DFT results

MACE-MPA-0 (machine-learned potential) predicts that a neutral Ge-on-Si antisite in ordered Si<sub>0.5</sub>Ge<sub>0.5</sub> in R-3m, no. 166 (supercell of 64 atoms, under germanium-rich conditions) has a formation energy of 0.06 eV. LDA gives InGaNSb in P3m1, no. 156 (remark: doubtful) a mean Fermi velocity of 3.849 10⁵ m/s. rSCAN gives the (110) face of NiSi in Pmmn, no. 59 (8.9-Å-thick slab) (remark: doubtful: it includes the strain energy of another functional's geometry) a surface energy of 1.03 J/m2. PBEsol predicts that Ga3BP4 in P-43m has an electron effective mass of 0.28 m_e. PET-OMAD-S (machine-learned potential) predicts that the (111) face of Rb<sub>2</sub>PtI<sub>6</sub> in Fm-3m, no. 225 (12.9-Å-thick slab) has a surface energy of 0.05 J/m2. PBE predicts that Mo substituting for Nb (site 1 of 2) in LaYNb2O8 in C2 (1 in 4) has a net spin moment of the cell of 1 μB and a largest spin moment on one atom of 0.419 μB. Measurements on SiO2 (amorphous) find an ionisation energy of 9.4 eV. r2SCAN predicts that the (001) face of moganite (SiO<sub>2</sub>) (13.7-Å-thick slab) has an ionization potential of 7.03 eV. HSE06@PBE predicts that the (11-20) face of CaHfO<sub>2</sub>F<sub>2</sub> in R3m, no. 160 (5.5-Å-thick slab) has a theoretical smallest direct gap of 6.192 eV. PET-OMAD-S+D3(BJ) (machine-learned potential) gives Mg<sub>4</sub>H<sub>2</sub>O<sub>5</sub> in P-3m1, no. 164 a volume of 8.3 Å³/atom. r2SCAN gives the (11-20) face of EuGe2-type CaSi<sub>2</sub> (15.5-Å-thick slab) a density of states within about 0.2 eV of the Fermi level of 0.196 states/eV per atom. PBEsol predicts that Ru on the Co site in Co<sub>2</sub>ZrSi<sub>2</sub> in I4/mmm, no. 139 (sublattice concentration 1/10) has a density of states within about 0.4 eV of the Fermi level of 0.558 states/eV per atom. PET-MAD-S 1.6 (machine-learned potential) predicts that Ga on the As site in Pd<sub>5</sub>InAs in P4/mmm, no. 123 (sublattice concentration 1/4) has a substitution energy of -0.17 eV. PBE gives the (0001) face of D019 WCo<sub>3</sub> (6.1-Å-thick slab) a work function of 5.07 eV. WC predicts that Co substituting for Al in LiAlO2 in P41212 (1 in 8) (remark: doubtful: it includes the strain energy of another functional's geometry) has a substitution energy of 6.17 eV. HSE06 gives a neutral N vacancy defect in r-BN in R3m, no. 160 (supercell of 32 atoms) (remark: doubtful) a net spin moment of the cell of 0.997 μB. PBE gives Si on the Al site in alpha-Al<sub>2</sub>O<sub>3</sub> (sublattice concentration 1/16) a net spin moment of the cell of 1 μB and a largest spin moment on one atom of 0.329 μB. RPBE gives the (001) face of IrCo in C2/m, no. 12 (4.3-Å-thick slab) a magnetic moment of 1.25 μB/atom. optB88-vdW predicts that Pb on the In site in ordered In<sub>0.25</sub>Ga<sub>0.75</sub>S in P3m1, no. 156 (sublattice concentration 1/4) (remark: doubtful: it includes the strain energy of another functional's geometry) has a substitution energy of 1.61 eV. When the (110) surface of Cu (Fm-3m) is measured, the work function is 4.7 eV (fcc, (110) face). PBEsol gives the (110) face of fcc Cu (8.8-Å-thick slab) a work function of 4.48 eV. PBE gives the (110) face of NbNiSi in F-43m, no. 216 (3.9-Å-thick slab) (remark: doubtful: it includes the strain energy of another functional's geometry) a surface energy of 1.94 J/m2. Experiment gives Al1.5Ga0.5O3 (alloy, R-3c) a band gap of 7.88 eV (film, XPS energy-loss onset). r2SCAN gives a neutral Al vacancy defect (site 1 of 3) in ordered Al<sub>1.5</sub>Ga<sub>0.5</sub>O<sub>3</sub> in Cm, no. 8 (supercell of 30 atoms) a theoretical widest gap near the Fermi level of 4.045 eV and a theoretical gap between filled and empty levels of 0.442 eV. PET-OMAD-S (machine-learned potential) gives ordered Mg<sub>0.5</sub>Zn<sub>0.5</sub>Se in R3m, no. 160 a formation energy of -0.92 eV/atom. PBEsol predicts that Ga on the Pd site in Li<sub>2</sub>CdPd in Fm-3m, no. 225 (sublattice concentration 1/8) has a substitution energy of 0.36 eV. PBE+D3(BJ) gives a neutral P-on-As antisite in Ga<sub>4</sub>AlP<sub>3</sub>As<sub>2</sub> in Cm, no. 8 (relative to the pure elements, supercell of 30 atoms) (remark: doubtful: it includes the strain energy of another functional's geometry) a formation energy of -0.14 eV.